Computed values

According to rVV10, nitrosyl fluoride (space group P212121) (at 1.5 gigapascals) (remark: doubtful: the cells may differ in a second way, such as a distortion that only some of them made, so their differences needn't come from the stated change) has a lowest zone-center optical phonon frequency (negative if imaginary) of 49.36 cm⁻¹. According to rMS-RPBEl, TaAg (space group P4/mmm) has a formation energy from the elements of 0.3 eV atom⁻¹. At the PET-OMat-S (machine-learned potential) level, ScHfCo4 (space group F-43m) shows a mean atomic volume of 13 Å^3/atom. At the SOGGA level, TaNbAsP (space group Pc) (+1% biaxial strain in the (010) plane) shows a mean atomic volume of 16 Å^3/atom. At the PBEsol level, Li2Pb2PSb (space group R3m) shows a mean atomic volume of 27 Å^3/atom. At the PBEsol level, AuCuSn (space group Imm2) shows a theoretical band gap of 0.0 eV. At the PET-OMAD-S (machine-learned potential) level, Y2C3N6 (space group C2/m) shows a lowest zone-center optical phonon frequency (negative if imaginary) of 106.8 cm⁻¹. According to PET-MAD-S 1.6 (machine-learned potential), Rb4TlF5 (space group I4) has a single-crystal elastic constant C44 of 8.11 GPa, a Hill-averaged Poisson ratio of 0.316, an aggregate compressional wave velocity VP of 3.125 km s⁻¹, a transverse elastic wave velocity in the polycrystal of 1.621 km s⁻¹ and an elastic-constant Debye temperature TD of 192.5 K. At the PET-OMAD-S (machine-learned potential) level, In6GaP2As5 (space group R3m) (remark: without LO-TO splitting) shows a highest optical phonon frequency at Γ of 318 cm⁻¹. According to PET-OMAD-S (machine-learned potential), Ba2SrAs2 (space group P-3m1) (+1.5% (0001) biaxial strain) has a lowest zone-center optical phonon frequency (negative if imaginary) of 66.11 cm⁻¹. According to HSE06, TaMoCo6 (space group P-6m2) (using the TaMoRh6 cell parameters) has an electronic DOS in a window of about ±0.2 eV centered on the Fermi energy of 0.369 states/eV per atom, a spin polarization around the Fermi energy of -17.17 % and a largest atomic spin magnetic moment of 2.224 Bohr magnetons. According to rev-vdW-DF2, HfTaPt4 (space group Pmmm) has an electronic DOS in a window of about ±0.2 eV centered on the Fermi energy of 0.306 states/eV per atom. At the PBEsol level, Sc3Sn (space group P63/mmc) (remark: without LO-TO splitting) shows a highest optical phonon frequency at Γ of 252 cm⁻¹. At the PBEsol level, kesterite-type CZGeS (-3% (110) biaxial strain) (remark: without LO-TO splitting) shows a highest optical phonon frequency at Γ of 385 cm⁻¹. At the HSE06 level, La2NiCuGe2 (space group P-6m2) shows a bulk modulus of 85 GPa. According to r2SCAN, SrHOI (space group P63mc) (at 6 gigapascals) has a volume strain εV of -12.43 %. At the PET-OMat-S (machine-learned potential) level, LaTiGaGe2 (space group I-4m2) shows a formation energy from the elements of -0.6 eV atom⁻¹. At the LDA level, MgCdZn2Te3S (space group Cm) shows a directional harmonic mean hole mass ⟨1/mh*⟩⁻¹ of 0.225 m0 and a mixing enthalpy with respect to P-42m MgCdZn2S4 and P-42m MgCdZn2Te4 of 35.48 meV/atom. In experiments on unstrained BaTiO3 (R3m), the highest zone-centre phonon is 522 cm⁻¹ (single crystal, Raman scattering). According to r2SCAN, rhombohedral BaTiO3 (space group R3m) (+1.5% uniaxial strain along [11-20]) (remark: without LO-TO splitting) has a highest optical phonon frequency at Γ of 529 cm⁻¹. According to r2SCAN, Tl6MoO12 (space group R-3) has a lowest zone-center optical phonon frequency (negative if imaginary) of -82.51 cm⁻¹. According to HSE06, BaHfBi2 (space group R-3m) (-2% biaxial strain in the (0001) plane) has a lowest zone-center optical phonon frequency (negative if imaginary) of 72.58 cm⁻¹. At the rVV10 level, CuC2N2Se2 (space group P-1) (remark: without LO-TO splitting) shows a highest optical phonon frequency at Γ of 2088 cm⁻¹. At the r²SCAN+D3(BJ) level, BiSbTe3 (space group P2/m) shows a formation energy from the elements of -0.2 eV atom⁻¹. At the Stillinger-Weber (force field) level, Cd5S2Se3 (space group R3m) (+0.5% (0001) biaxial strain) shows a lowest zone-center optical phonon frequency (negative if imaginary) of 44.46 cm⁻¹.